Simulation summary

Boltzmann equation in PET-MAD, on a structure that the potential relaxed and DFT didn't gives La2GeI2 in P-3m1 (temperature: 300) a MLIP-BTE fraction of phonon thermal conductivity arising from intermode tunneling at 300 K of 1 %, a fractional four-phonon scattering rate Γ$_{4}$/Γ$_{tot}$ of heat-carrying phonons at 300 K from the Boltzmann transport equation (BTE) using an ML interatomic potential of 8 % and a κ-weighted median phonon MFP (MLIP, BTE, 300 K) of 42.7 nm.
Boltzmann equation in PET-MAD, on a structure that the potential relaxed and DFT didn't gives RhOF in F$\bar{4}$3m (temperature: 300) a MLIP-BTE fraction of phonon thermal conductivity arising from intermode tunneling at 300 K of 1 %, a fractional four-phonon scattering rate Γ$_{4}$/Γ$_{tot}$ of heat-carrying phonons at 300 K from the Boltzmann transport equation (BTE) using an ML interatomic potential of 6 % and a κ-weighted median phonon MFP (MLIP, BTE, 300 K) of 117.0 nm.
Boltzmann equation in PET-MAD, on a structure that the potential relaxed and DFT didn't gives Os$_{3}$Ti$_{2}$Sb$_{2}$ in R3m (temperature: 300) a MLIP-BTE fraction of phonon thermal conductivity arising from intermode tunneling at 300 K of 1 %, a fractional four-phonon scattering rate Γ$_{4}$/Γ$_{tot}$ of heat-carrying phonons at 300 K from the Boltzmann transport equation (BTE) using an ML interatomic potential of 3 % and a κ-weighted median phonon MFP (MLIP, BTE, 300 K) of 49.1 nm.
Boltzmann equation in PET-OMat, on a structure that the potential relaxed and DFT didn't predicts that YbCa$_{2}$I$_{6}$ in P$\bar{3}$1m (temperature: 300) has a MLIP-BTE fraction of phonon thermal conductivity arising from intermode tunneling at 300 K of 11 %, a fractional four-phonon scattering rate Γ$_{4}$/Γ$_{tot}$ of heat-carrying phonons at 300 K from the Boltzmann transport equation (BTE) using an ML interatomic potential of 21 % and a κ-weighted median phonon MFP (MLIP, BTE, 300 K) of 11.6 nm.
Boltzmann equation in PET-MAD, on a structure that the potential relaxed and DFT didn't predicts that HfAs2Se2 in P-3m1 (temperature: 300) has a MLIP-BTE fraction of phonon thermal conductivity arising from intermode tunneling at 300 K of 1 %, a fractional four-phonon scattering rate Γ$_{4}$/Γ$_{tot}$ of heat-carrying phonons at 300 K from the Boltzmann transport equation (BTE) using an ML interatomic potential of 16 % and a κ-weighted median phonon MFP (MLIP, BTE, 300 K) of 71.8 nm.
Boltzmann equation in PET-MAD, on a structure that the potential relaxed and DFT didn't gives PaLa$_{2}$NaO$_{6}$ in P$\bar{3}$m1 (temperature: 300) a MLIP-BTE fraction of phonon thermal conductivity arising from intermode tunneling at 300 K of 20 %, a fractional four-phonon scattering rate Γ$_{4}$/Γ$_{tot}$ of heat-carrying phonons at 300 K from the Boltzmann transport equation (BTE) using an ML interatomic potential of 14 % and a κ-weighted median phonon MFP (MLIP, BTE, 300 K) of 4.5 nm.
Boltzmann equation in PET-MAD, on a structure that the potential relaxed and DFT didn't predicts that AuMgCuO$_{4}$ in Imma (temperature: 300) has a MLIP-BTE fraction of phonon thermal conductivity arising from intermode tunneling at 300 K of 2 %, a fractional four-phonon scattering rate Γ$_{4}$/Γ$_{tot}$ of heat-carrying phonons at 300 K from the Boltzmann transport equation (BTE) using an ML interatomic potential of 9 % and a κ-weighted median phonon MFP (MLIP, BTE, 300 K) of 46.8 nm.
Boltzmann equation in PET-MAD, on a structure that the potential relaxed and DFT didn't gives CaCd2P2 in P-3m1 (temperature: 300) a MLIP-BTE fraction of phonon thermal conductivity arising from intermode tunneling at 300 K of 2 %, a fractional four-phonon scattering rate Γ$_{4}$/Γ$_{tot}$ of heat-carrying phonons at 300 K from the Boltzmann transport equation (BTE) using an ML interatomic potential of 10 % and a κ-weighted median phonon MFP (MLIP, BTE, 300 K) of 43.7 nm.
Boltzmann equation in PET-MAD, on a structure that the potential relaxed and DFT didn't predicts that aluminium tantalate (AlTaO$_{4}$) in Pbcn (temperature: 300) has a MLIP-BTE fraction of phonon thermal conductivity arising from intermode tunneling at 300 K of 6 %, a fractional four-phonon scattering rate Γ$_{4}$/Γ$_{tot}$ of heat-carrying phonons at 300 K from the Boltzmann transport equation (BTE) using an ML interatomic potential of 4 %, a κ-weighted median phonon MFP (MLIP, BTE, 300 K) of 38.4 nm, a phonon thermal conductivity along a at 300 K from the BTE with MLIP force constants of 13.47 W/(m·K), a κ$_{L}$ along b at 300 K (BTE, MLIP) of 7.32 W/(m·K) and a lattice thermal conductivity along [001] at 300 K obtained by solving the BTE with MLIP force constants of 11.67 W/(m·K). Experiment gives AlTaO4 (C2/m) a thermal conductivity of 3.9 W/(m K) (polycrystal, 94.5% dense, 298 K, laser flash with DSC heat capacity).
Boltzmann equation in PET-OMAD, on a structure that the potential relaxed and DFT didn't gives BaK$_{3}$P$_{3}$ in Cmcm (temperature: 300) a MLIP-BTE fraction of phonon thermal conductivity arising from intermode tunneling at 300 K of 22 %, a fractional four-phonon scattering rate Γ$_{4}$/Γ$_{tot}$ of heat-carrying phonons at 300 K from the Boltzmann transport equation (BTE) using an ML interatomic potential of 15 % and a κ-weighted median phonon MFP (MLIP, BTE, 300 K) of 8.2 nm.
Boltzmann equation in PET-MAD, on a structure that the potential relaxed and DFT didn't gives TaNa$_{2}$RbO$_{4}$ in P3$_{1}$21 (temperature: 300) a MLIP-BTE fraction of phonon thermal conductivity arising from intermode tunneling at 300 K of 24 %, a fractional four-phonon scattering rate Γ$_{4}$/Γ$_{tot}$ of heat-carrying phonons at 300 K from the Boltzmann transport equation (BTE) using an ML interatomic potential of 12 % and a κ-weighted median phonon MFP (MLIP, BTE, 300 K) of 12.2 nm.
Boltzmann equation in PET-MAD, on a structure that the potential relaxed and DFT didn't gives orthorhombic ZnSnN2 in Pna21 (temperature: 300) a MLIP-BTE fraction of phonon thermal conductivity arising from intermode tunneling at 300 K of 0.0 %, a fractional four-phonon scattering rate Γ$_{4}$/Γ$_{tot}$ of heat-carrying phonons at 300 K from the Boltzmann transport equation (BTE) using an ML interatomic potential of 5 % and a κ-weighted median phonon MFP (MLIP, BTE, 300 K) of 247.6 nm.
Boltzmann equation in PET-MAD, on a structure that the potential relaxed and DFT didn't predicts that TiPtS$_{4}$ in P$\bar{3}$m1 (temperature: 300) has a MLIP-BTE fraction of phonon thermal conductivity arising from intermode tunneling at 300 K of 1 %, a fractional four-phonon scattering rate Γ$_{4}$/Γ$_{tot}$ of heat-carrying phonons at 300 K from the Boltzmann transport equation (BTE) using an ML interatomic potential of 11 % and a κ-weighted median phonon MFP (MLIP, BTE, 300 K) of 131.5 nm.
Boltzmann equation in PET-MAD, on a structure that the potential relaxed and DFT didn't gives Bi$_{2}$GeO$_{5}$ in Cmc2$_{1}$ (temperature: 300) a MLIP-BTE fraction of phonon thermal conductivity arising from intermode tunneling at 300 K of 23 %, a fractional four-phonon scattering rate Γ$_{4}$/Γ$_{tot}$ of heat-carrying phonons at 300 K from the Boltzmann transport equation (BTE) using an ML interatomic potential of 13 % and a κ-weighted median phonon MFP (MLIP, BTE, 300 K) of 8.2 nm.
Boltzmann equation in PET-MAD, on a structure that the potential relaxed and DFT didn't gives Ga$_{2}$CaAs$_{2}$ in R$\bar{3}$m (temperature: 300, grain: 50) a MLIP-BTE fraction of phonon thermal conductivity arising from intermode tunneling at 300 K of 2 %, a fractional four-phonon scattering rate Γ$_{4}$/Γ$_{tot}$ of heat-carrying phonons at 300 K from the Boltzmann transport equation (BTE) using an ML interatomic potential of 7 %, a κ-weighted median phonon MFP (MLIP, BTE, 300 K) of 26.7 nm and a direction-averaged κ$_{L}$ for 50 nm grains at 300 K from the phonon BTE with an MLIP of 4.31 W/(m·K).
Boltzmann equation in PET-MAD, on a structure that the potential relaxed and DFT didn't predicts that NaTa(BO3)2 in R-3 (temperature: 300) has a MLIP-BTE fraction of phonon thermal conductivity arising from intermode tunneling at 300 K of 4 %, a fractional four-phonon scattering rate Γ$_{4}$/Γ$_{tot}$ of heat-carrying phonons at 300 K from the Boltzmann transport equation (BTE) using an ML interatomic potential of 10 % and a κ-weighted median phonon MFP (MLIP, BTE, 300 K) of 25.5 nm.